First-principles data

Pb<sub>2</sub>Th<sub>3</sub> (#127) by DFT-PBEsol => ΔE<sub>f</sub> -0.31 eV atom⁻¹
PtSnS<sub>2</sub>Se<sub>2</sub>, two-dimensional (2D) nanosheet by PW91 => computed lowest direct band-gap energy E<sub>dir</sub> 1.310 eV
monoclinic Cd4SSeTe2 (Pm, no. 6) by DFT-PBE => average volume per atom 31.9 Å^3/atom
MoTaC<sub>2</sub> (#123), under uniaxial strain of +2% in the [110] direction, other dimensions fixed by DFT-PBE => electronic DOS in a window of about ±0.2 eV centered on the Fermi energy 0.483 states/eV per atom, strain energy 8.609 meV atom⁻¹, axial stress under uniaxial loading (tensile positive) 12.40 GPa
Ga<sub>3</sub>In<sub>4</sub>PAs<sub>6</sub> (#160), uniaxially strained by -1.5% along [0001] by DFT-PBE => strain averaged over the two transverse directions 0.335 %
GaV<sub>6</sub>Si (#200), -3% (001) biaxial strain by PET-MAD-S 1.6 (machine-learned potential) => strain energy 17.52 meV atom⁻¹, mean biaxial stress (tension positive) -8.180 GPa
SnHfSe<sub>2</sub>Te<sub>2</sub>, two-dimensional (2D) nanosheet, under an in-plane biaxial strain of +1.2% by DFT-PBE => WF 5.58 eV
layered α-AlLiO<sub>2</sub> by DFT-PBEsol => orientationally averaged electronic relative permittivity ε<sub>r</sub>,∞ 3.110, long-wavelength refractive index n<sub>∞</sub> averaged over polarisation directions 1.763, signed birefringence (n<sub>ε</sub> − n<sub>ω</sub>) -0.054; vs expt.: AlLiO2 (phase not stated): refractive index 1.6038 (at 589 nm, least principal value)
Hf<sub>8</sub>C<sub>3</sub>N<sub>3</sub> (#12), +2% (001) biaxial strain by PET-OMAD-S (machine-learned potential) => strain energy 13.46 meV atom⁻¹, mean biaxial stress (tension positive) 7.761 GPa
ZrNiKF<sub>7</sub> (#63) by PBE+U => ΔE<sub>f</sub> -3.40 eV atom⁻¹
ZnCdS<sub>2</sub> (#156), +1% (0001) biaxial strain by DFT-PBEsol => strain energy 1.276 meV atom⁻¹, mean biaxial stress (tension positive) 1.104 GPa
SnPbMg (#69) by DFT-r2SCAN => ΔE<sub>f</sub> 0.01 eV atom⁻¹
SnGe<sub>3</sub>Se<sub>4</sub> (#6), -1.5% (001) biaxial strain by rev-vdW-DF2 => strain energy 3.402 meV atom⁻¹, mean biaxial stress (tension positive) -1.434 GPa
Pb<sub>2</sub>Ge<sub>5</sub>Si<sub>5</sub> (#156), +1.6% (0001) biaxial strain by DFT-PBEsol => electronic DOS in a window of about ±0.4 eV centered on the Fermi energy 0.113 states/eV per atom, strain energy 5.097 meV atom⁻¹, mean biaxial stress (tension positive) 2.095 GPa
LiCrS2 (C2/m) by DFT-PBEsol => average volume per atom 14.9 Å^3/atom; vs expt.: LiCrS2 (P-3m1): volume 15.57 Å³/atom (diffraction)
IrNiGe (P63/mmc) by DFT-PBEsol => electronic DOS in a window of about ±0.2 eV centered on the Fermi energy 0.566 states/eV per atom